TbPdIn (P-62m) by a learned potential, at 300 K with vibrations, on a structure that the potential relaxed and DFT didn't → V(300 K) from an ML potential including phonons 21.61 Å³ per atom
RbPd5P3 (Cmcm) by a learned potential, at 300 K with vibrations, on a structure that the potential relaxed and DFT didn't → V(300 K) from an ML potential including phonons 17.37 Å³ per atom
Li6LaPd8Ga2 (I4/mmm) by a learned potential, at 300 K with vibrations, on a structure that the potential relaxed and DFT didn't → V(300 K) from an ML potential including phonons 14.95 Å³ per atom
Zr2SnB (P63/mmc) by a learned potential, at 300 K with vibrations, on a structure that the potential relaxed and DFT didn't → V(300 K) from an ML potential including phonons 19.10 Å³ per atom
Pd2CdIn3 (Pmma) by a learned potential, at 300 K with vibrations, on a structure that the potential relaxed and DFT didn't → V(300 K) from an ML potential including phonons 21.35 Å³ per atom
TbTl7 (Fm-3m) by a learned potential, at 300 K with vibrations, on a structure that the potential relaxed and DFT didn't → V(300 K) from an ML potential including phonons 27.02 Å³ per atom
Na2Pd3Ge5 (Ibam) by a learned potential, at 300 K with vibrations, on a structure that the potential relaxed and DFT didn't → V(300 K) from an ML potential including phonons 18.38 Å³ per atom
Ta5Ga3 (I4/mcm) by a learned potential, at 300 K with vibrations, on a structure that the potential relaxed and DFT didn't → V(300 K) from an ML potential including phonons 16.72 Å³ per atom
LiCu2Ga4 (P4/mmm) by a learned potential, at 300 K with vibrations, on a structure that the potential relaxed and DFT didn't → V(300 K) from an ML potential including phonons 15.33 Å³ per atom
Cu3Ge4As7 (C2) by a learned potential, at 300 K with vibrations, on a structure that the potential relaxed and DFT didn't → V(300 K) from an ML potential including phonons 21.45 Å³ per atom
Ir5Cu2SiB2 (P4/mbm) by a learned potential, at 300 K with vibrations, on a structure that the potential relaxed and DFT didn't → V(300 K) from an ML potential including phonons 12.15 Å³ per atom
Ca4Ni7Ge6 (Im-3m) by a learned potential, at 300 K with vibrations, on a structure that the potential relaxed and DFT didn't → V(300 K) from an ML potential including phonons 16.50 Å³ per atom
Er2NiGe6 (Amm2) by a learned potential, at 300 K with vibrations, on a structure that the potential relaxed and DFT didn't → V(300 K) from an ML potential including phonons 18.76 Å³ per atom
HoMgIn (P-62m) by a learned potential, at 300 K with vibrations, on a structure that the potential relaxed and DFT didn't → V(300 K) from an ML potential including phonons 24.90 Å³ per atom
VCoB3 (Cmcm) by a learned potential, at 300 K with vibrations, on a structure that the potential relaxed and DFT didn't → V(300 K) from an ML potential including phonons 7.84 Å³ per atom [experimental value: volume 7.95 Å³/atom (diffraction)]
ordered Mg0.4Hg0.4Cd0.2Pd (P4/mmm) by a learned potential, at 300 K with vibrations, on a structure that the potential relaxed and DFT didn't → V(300 K) from an ML potential including phonons 16.33 Å³ per atom
Pd5Ga3 (Cmmm) by a learned potential, at 300 K with vibrations, on a structure that the potential relaxed and DFT didn't → V(300 K) from an ML potential including phonons 14.49 Å³ per atom [experimental value: Pd5Ga3 (Pbam): volume 14.35 Å³/atom (diffraction)]
MoAl11 (P-31m) by a learned potential, at 300 K with vibrations, on a structure that the potential relaxed and DFT didn't → V(300 K) from an ML potential including phonons 16.05 Å³ per atom
Li2MnZr2I12 (P-31m) by a learned potential, at 300 K with vibrations, on a structure that the potential relaxed and DFT didn't → V(300 K) from an ML potential including phonons 36.11 Å³ per atom
Tm2Hg4Zn3 (C2/m) by a learned potential, at 300 K with vibrations, on a structure that the potential relaxed and DFT didn't → V(300 K) from an ML potential including phonons 20.01 Å³ per atom
zirconium monoarsenide (P63/mmc) by a learned potential, at 300 K with vibrations, on a structure that the potential relaxed and DFT didn't → V(300 K) from an ML potential including phonons 20.19 Å³ per atom
CaSnN2 (Pna21) by a learned potential, at 300 K with vibrations, on a structure that the potential relaxed and DFT didn't → V(300 K) from an ML potential including phonons 16.41 Å³ per atom
MgIr2Ga (Fm-3m) by a learned potential, at 300 K with vibrations, on a structure that the potential relaxed and DFT didn't → V(300 K) from an ML potential including phonons 14.06 Å³ per atom
CaPdHg2In2 (Pmma) by a learned potential, at 300 K with vibrations, on a structure that the potential relaxed and DFT didn't → V(300 K) from an ML potential including phonons 22.64 Å³ per atom
Lu2TiNbC4 (P2/m) by a learned potential, at 300 K with vibrations, on a structure that the potential relaxed and DFT didn't → V(300 K) from an ML potential including phonons 12.42 Å³ per atom
NaBaLaCl6 (P3) by a learned potential, at 300 K with vibrations, on a structure that the potential relaxed and DFT didn't → V(300 K) from an ML potential including phonons 25.94 Å³ per atom
rock-salt MnO (Fm-3m) by a learned potential, at 300 K with vibrations, on a structure that the potential relaxed and DFT didn't → V(300 K) from an ML potential including phonons 10.97 Å³ per atom [experimental value: volume 10.99 Å³/atom (diffraction)]
CaGeN2 (Pna21) by a learned potential, at 300 K with vibrations, on a structure that the potential relaxed and DFT didn't → V(300 K) from an ML potential including phonons 13.52 Å³ per atom
Pt2AlSbO8 (Imm2) by a learned potential, at 300 K with vibrations, on a structure that the potential relaxed and DFT didn't → V(300 K) from an ML potential including phonons 10.43 Å³ per atom
DyPtGa (Pnma) by a learned potential, at 300 K with vibrations, on a structure that the potential relaxed and DFT didn't → V(300 K) from an ML potential including phonons 19.25 Å³ per atom
Ni4AlB4 (Immm) by a learned potential, at 300 K with vibrations, on a structure that the potential relaxed and DFT didn't → V(300 K) from an ML potential including phonons 8.74 Å³ per atom
Li2CrO2F (P-3m1) by a learned potential, at 300 K with vibrations, on a structure that the potential relaxed and DFT didn't → V(300 K) from an ML potential including phonons 8.63 Å³ per atom